PBEsol run on Ca2VO4 (Pbam), spins ferromagnetic finished: largest spin moment on one atom = 0.962 μB
LDA+U run on Bi2FeO6Ti (R-3, no. 148) finished: largest spin moment on one atom = 3.587 μB
PBEsol+U run on wolframite-type nickel molybdate (P2/c, no. 13), -0.8% [010] uniaxial strain finished: largest spin moment on one atom = 1.726 μB [lab value: unstrained NiMoO4 (C2/m): ordered moment 1.45 μB (for Ni, 1.5 K, neutron powder diffraction)]
r2SCAN+rVV10 run on In3MnSr (Pm-3m, no. 221), +2% [001] uniaxial strain finished: largest spin moment on one atom = 3.253 μB
r²SCAN run on CoIrTi4 (P4/mmm, no. 123), +1.2% shear, axes [100] and [001] (remark: doubtful) finished: largest spin moment on one atom = 1.110 μB
CAM-B3LYP run on Cs2H6MnNa (P-3m1, no. 164), magnetic configuration: parallel finished: largest spin moment on one atom = 2.096 μB
r²SCAN run on Cr2O8Ti3 (C2/m, no. 12) (remark: doubtful: the cells may be in different spin or electronic states, so their differences needn't come from the stated change) finished: largest spin moment on one atom = 2.787 μB
LDA run on AlCo2NiPt2 (C2/m, no. 12), magnetic configuration: parallel finished: largest spin moment on one atom = 1.360 μB
PBEsol run on O6RuScSr2 (C2/m, no. 12) (remark: doubtful: differences from other cells or methods may come from unequal k-meshes, smearings or other settings) finished: largest spin moment on one atom = 1.392 μB [lab value: O6RuScSr2 (P21/c): ordered moment 1.97 μB (for Ru, 3 K, neutron powder diffraction)]
PBEsol+SOC run on L21 Co2FeGe, -3% biaxial strain parallel to (110) finished: largest spin moment on one atom = 2.719 μB, largest orbital moment on one atom, in size = 0.070 μB
LDA run on KNaMnH6 (I-4m2) finished: largest spin moment on one atom = 2.978 μB
rMS-RPBEl run on iron (Fe) (Fm-3m, no. 225) (remark: doubtful) finished: largest spin moment on one atom = 2.708 μB [lab value: Fe (γ (fcc), Fm-3m): ordered moment 0.7 μB (for Fe, approximate, metastable γ-Fe at low temperature)]
HSEsol run on MnBO3 (R-3c) finished: largest spin moment on one atom = 3.986 μB
HISS run on H4MnNS6Sb3 (R3, no. 146) finished: largest spin moment on one atom = 4.620 μB
HSE06 run on Cl4Li2Mn (I-4, no. 82), 120° magnetic spiral finished: largest spin moment on one atom = 4.511 μB, energy relative to the parallel start = -0.661 meV per Mn atom
PBEsol run on AuCr2Se4 (Fd-3m, no. 227), magnetic configuration: parallel finished: largest spin moment on one atom = 2.637 μB, density of states within about 0.4 eV of the Fermi level = 0.378 states/eV per atom, spin polarisation near the Fermi level = 59.51 %
rVV10 run on ErSeBr (Pmmn) (remark: not the ground state) finished: largest spin moment on one atom = 2.787 μB
r²SCAN run on CsNiO2 (Cmcm), spins alternating (010) planes finished: largest spin moment on one atom = 0.632 μB, energy relative to the ferromagnetic start = 0.01 meV per Ni atom
MS2 run on Li2MnSiSe4 (I-42m) finished: largest spin moment on one atom = 4.293 μB
PBEsol+U run on BiFeO3 (P4mm), +2.4% uniaxial strain along [110], other dimensions held finished: largest spin moment on one atom = 3.998 μB [lab value: unstrained BiFeO3 (rhombohedrally distorted perovskite, R3c): ordered moment 4.11 μB (single crystal, for Fe)]
PBEsol run on Br3RbV (P6_3/mmc, no. 194), -0.75% [1-100] uniaxial strain finished: largest spin moment on one atom = 2.589 μB, energy relative to the unstrained cell = 0.161 meV/atom, uniaxial stress, positive in tension = -0.202 GPa [lab value: unstrained Br3RbV (hexagonal, P63/mmc): ordered moment 1.5 μB (for V, extrapolated to 0 K)]
PBEsol+SOC run on O4Te3U4 (I4/mmm, no. 139), +4.5% [001] uniaxial strain finished: largest spin moment on one atom = 2.073 μB, largest orbital moment on one atom, in size = 1.751 μB
r²SCAN run on AgBr2FeI2 (C2, no. 5) finished: largest spin moment on one atom = 3.776 μB
HSE06+D3(BJ) run on VW3S3Se5 (P3m1) finished: largest spin moment on one atom = 1.220 μB
HSE06 run on CuNiO2 (C2/m, no. 12), magnetic configuration: parallel finished: largest spin moment on one atom = 1.635 μB
HSEsol run on Al4FeNiRu2 (P4mm, no. 99) finished: largest spin moment on one atom = 2.616 μB
PBEsol+SOC run on Mn2CoZn (F-43m) (remark: not the ground state) finished: largest spin moment on one atom = 3.234 μB, largest orbital moment on one atom, in size = 0.057 μB
SCAN+rVV10 run on Mn2IrO4 (P2/m) finished: largest spin moment on one atom = 4.476 μB
PBEsol+SOC run on FeLa2O6Rh (R-3, no. 148) finished: largest spin moment on one atom = 3.739 μB, largest orbital moment on one atom, in size = 0.039 μB
PBEsol+D3(BJ) run on C4H12Br2CuN20 (P4nc) finished: largest spin moment on one atom = 0.594 μB
LDA+SOC run on LiMgCoPb (F-43m) (remark: doubtful) finished: largest spin moment on one atom = 0.006 μB
revPBE0 run on GdKS2 (R-3m, no. 166) finished: largest spin moment on one atom = 6.858 μB